wurtzite CdTe (space group P63mc) (+1% uniaxial strain along [0001], other dimensions held) was studied in sX-LDA, where its theoretical lowest direct bandgap equals 1.300 eV, its strain energy E_s equals 0.460 meV atom⁻¹ and its uniaxial tensile stress (negative in compression) equals 0.720 GPa. In the lab, CdTe (wurtzite, P63mc) shows a band gap of 1.53 eV (nanostructure, micro-photoluminescence). La₂CN₂O₂ (space group P3̄m1) was studied in PET-MAD-S 1.6 (machine-learned potential), where its lowest zone-center optical phonon frequency (negative if imaginary) equals 82.05 cm⁻¹, its isotropic average of the lattice thermal conductivity tensor at 300 K equals 5.671 W/m·K, its in-plane (⊥ c) lattice thermal conductivity at 300 K equals 6.844 W/m·K, its c-axis phonon thermal conductivity κ_ph at T = 300 K equals 3.327 W/m·K and its κ_l,avg (300 K, no isotope scattering) equals 5.672 W/m·K. Within DFT-LDA, MgLaCoAl2 (space group P4/mmm) is found to have a V/N of 19 Å³/atom. Within DFT (PBEsol), the Sc-Rh-Zn-Cd compound ScRhZn₂Cd₂ (space group Imm2) is found to have a max. Γ phonon freq. (computed cell) of 316.0 cm⁻¹.